Lattice constant a: calculated and measured

CsCl-type ScZn
- measured: 3.35 Å (diffraction)
- calculated, PBEsol: 3.303 Å
- calculated, r²SCAN: 3.331 Å
- calculated, PBE: 3.354 Å

downeyite (SeO2)
- measured: 8.37 Å (C47 type)
- measured: 8.362 Å (286 K, diffraction)
- measured: 8.35 Å (tetragonal)
- measured: 8.353 Å (tetragonal)
- calculated, MS2: 8.428 Å
- calculated, HSEsol: 8.316 Å
- calculated, PBE0: 8.587 Å
- calculated, LDA: 8.068 Å
- calculated, PBE: 8.782 Å
- calculated, PBEsol: 8.353 Å
- calculated, revPBE+D3: 8.395 Å
- calculated, HSE06: 8.593 Å

CsAs4F13 (I-4)
- measured: 9.568 Å (200 K, diffraction)
- calculated, PBEsol: 9.571 Å

half-Heusler VCoSb
- measured: 5.772 Å (polycrystal, 93.01% dense, X-ray diffraction)
- measured: 5.801 Å (half-Heusler)
- measured: 5.803 Å
- calculated, PBEsol: 5.746 Å

Na2Ti2As2O (I4/mmm)
- measured: 4.081 Å (anti-K2NiF4 type, 310 K, powder neutron diffraction)
- measured: 4.07 Å
- measured: 4.079 Å (anti-K2NiF4 type, 280 K, powder neutron diffraction)
- calculated, PBE0: 4.058 Å
- calculated, r²SCAN: 4.063 Å
- calculated, LDA: 3.979 Å
- calculated, rVV10: 4.085 Å
- calculated, PBEsol: 4.021 Å
- calculated, r²SCAN+D4: 4.057 Å
- calculated, HSE06: 4.057 Å
- calculated, revPBE: 4.105 Å

Be5Fe (F-43m)
- measured: 5.884 Å (UNi5 type)
- calculated, PBEsol: 5.79 Å

SrCd2As2 (P-3m1)
- measured: 4.46 Å
- calculated, r²SCAN: 4.483 Å
- calculated, PBEsol: 4.441 Å
- calculated, HSE06: 4.482 Å
- calculated, PBE: 4.516 Å

calcite-type InBO3
- measured: 4.78 Å (G0_1 (calcite type))
- measured: 4.818 Å (X-ray diffraction at ambient conditions)
- calculated, r²SCAN: 4.85 Å
- calculated, PBE: 4.896 Å
- calculated, PBEsol: 4.856 Å